formula  symmetry  theory  atomic volume [Å^3/atom]  experimental value
K3AgCr2O8  P-3m1  PET-OMat-S (machine-learned potential)  17  -
Hf3TaW2N6  P-6, No. 174  PBE  12  -
TiPtSi2  Pmn21, No. 31  PBE  16  -
ordered In0.5Al0.5As0.5Sb0.5  Pmn21, No. 31  LDA  28  -
FeB-type TiSi  -  MACE-MPA-0 (machine-learned potential)  15  -
NaTiWO4  P3m1, No. 156  r²SCAN+D3(BJ)  11  -
3C-Ag  -  CHGNet 0.3.0 (machine-learned potential)  18  volume = 17.06 Å³/atom (diffraction)
MgGeO3 ilmenite  -  PBEsol  10  volume = 9.67 Å³/atom (diffraction)
alpha-NiS  P63/mmc  PBE  13  volume = 13.60 Å³/atom (diffraction)
ordered Sn0.5Ge0.5Se  P4/mmm, No. 123  r²SCAN+rVV10  24  -
ScLa2AlO6  R-3, No. 148  LDA  12  -
B4 ZnO  -  PBE+D3(BJ)  12  volume = 11.90 Å³/atom (293 K, diffraction)
Sn  I41/amd, No. 141  PBE  37  Sn (I4/mmm): volume = 29.51 Å³/atom (diffraction)
Bi2BrI5  Cm  PET-OMat-S+D3(BJ) (machine-learned potential)  41  -
ordered SrTi0.5Hf0.5O3  I4/m, No. 87  MACE-MPA-0 (machine-learned potential)  13  -
W3Ge2Si4  Fmm2, No. 42  PET-OMat-S (machine-learned potential)  14  -